First-principles data

At the rVV10 level, C4H4N8O2 (No. 14) ([001] axis strained uniaxially by -1.2%) shows a calculated minimum direct band gap of 2.157 eV.
According to rVV10, C4H10N2O4 (No. 19) (-1% equibiaxial strain in (001)) has a calculated minimum direct band gap of 4.735 eV. In experiments on unstrained C4H10N2O4 (P212121), the optical gap is 5.1 eV (single crystal, UV-vis absorbance and diffuse reflectance edge).